* Si3Ge3N8 [Cc], +1.8% shear strain between [001] and [010]: PBEsol E_strain 1.227 meV atom⁻¹, shear component of the stress tensor 1.910 GPa
* NaCuH2Se2 [Pccm]: PBE (remark: doubtful) harmonic mean of the directional hole effective masses 0.968 m₀
* TaMo3S5Se3 [P3m1], +2% biaxial strain in the (0001) plane: rev-vdW-DF2 E_strain 10.58 meV atom⁻¹, half-trace of the in-plane stress tensor (compression negative) 4.434 GPa
* YSc2AlN4 [I4/mmm]: PBEsol second-order elastic constant C33 438.2 GPa, second-order elastic constant C44 146.1 GPa, Poisson's ratio (Voigt–Reuss–Hill average) 0.217, longitudinal sound speed in the polycrystalline material 9.039 km/s, transverse elastic wave velocity in the polycrystal 5.436 km/s, Debye temperature (elastic) 794.8 K
* beta-GaS [P63/mmc]: PBE+D3(BJ) lowest optical phonon frequency at Γ (imaginary shown as negative) 20.57 cm⁻¹
* Zr2TiN3 [Immm]: PBE D(E) averaged from about 0.2 eV below to about 0.2 eV above EF 0.411 states/eV per atom, direction-averaged Drude plasma frequency 7.474 eV, ⟨ρλ⟩ (orientational average) 6.923 10⁻¹⁶ Ω m²
* NiRu2Co [P-6m2], on the lattice of MoRu2Co: LDA total magnetic moment per atom 0.20 μ_B/atom
* beta-Cu2HgI4 [I-42m], +1.2% biaxial strain in the (100) plane: r2SCAN lattice parameter c 12.77 Å, mass density 5.878 g/cm³, average nearest-neighbor distance 2.649 Å, shortest I nearest-neighbour distance 2.615 Å, maximum first-shell bond length around iodine 2.859 Å, out-of-plane strain ε⊥ for the (100) orientation -1.420 % [experiment: unstrained Cu2HgI4 (tetragonal (red), I-42m): density = 6.116 g/cm³; unstrained Cu2HgI4 (β, I-42m): a = 6.08, c = 12.218 Å]
* C16 Zr2Ni [I4/mcm], +2% biaxial strain in the (001) plane: EAM (force field) mean atomic volume 18.1 Å^3/atom [experiment: unstrained Zr2Ni (I4/mcm): volume = 18.32 Å³/atom (diffraction)]
* Ga4AlN5 [I-4m2], -0.75% biaxial strain in the (100) plane: SevenNet-l3i5 (machine-learned potential) E_strain 1.515 meV atom⁻¹, half-trace of the in-plane stress tensor (compression negative) -2.825 GPa
* CsW3O9 [P6/mmm], at 2.5 GPa: PBEsol a 7.388 Å, lattice parameter c 3.813 Å, mass density 7.633 g/cm³, average nearest-neighbor distance 2.017 Å, shortest Cs nearest-neighbour distance 3.307 Å, maximum first-shell bond length around cesium 4.157 Å
* HfPtSe4 [P2/m], +0.5% biaxial strain in the (100) plane: r2SCAN+D3(BJ) calculated minimum direct energy gap 0.803 eV
* In3AlP4 [Amm2], +1% uniaxial strain along [010]: PET-MAD-S 1.6 (machine-learned potential) mean atomic volume 24.4 Å^3/atom
* CrVO3F2 [Cmcm]: PBE+U mean atomic volume 14.7 Å^3/atom
* ZnSiN2 [R3m], -2.4% biaxial strain in the (0001) plane: PBEsol out-of-plane strain ε⊥ for the (0001) orientation 1.268 %
* In3GaP4 [P-43m]: PBE K0 63 GPa
* LiFeMn2O6 [R3]: SevenNet-l3i5 (machine-learned potential) mean atomic volume 9.8 Å^3/atom
* Sn4S5Te3 [Cm], -1.5% biaxial strain in the (100) plane: PBE+D3(BJ) mean atomic volume 25.5 Å^3/atom
* Ta3Ge5 [Pmmm]: PET-OMat-S (machine-learned potential) K0 138 GPa
* Y2PF3 [Cmmm], at 4 GPa: r2SCAN mean atomic volume 22.5 Å^3/atom
* Pb2ZrVS6 [P-3m1]: SevenNet-l3i5 (machine-learned potential) lowest optical phonon frequency at Γ (imaginary shown as negative) -101.0 cm⁻¹
* rock-salt LiBr [Fm-3m], +3.6% shear strain between [001] and [110]: r2SCAN lowest optical phonon frequency at Γ (imaginary shown as negative) 156.9 cm⁻¹, orientationally averaged electronic relative permittivity εr,∞ 3.217, directionally averaged long-wavelength refractive index 1.794 [experiment: unstrained LiBr (Fm-3m): electronic permittivity = 3.2 (square of refractive index); unstrained LiBr (cubic, Fm-3m): refractive index = 1.783 (single crystal, at 589 nm, 298 K)]
* KVSO6 [P212121], +5.4% shear strain between [100] and [010]: revPBE calculated minimum direct energy gap 1.809 eV
* HgZnTe2 [P-4m2]: PBEsol mean atomic volume 31.1 Å^3/atom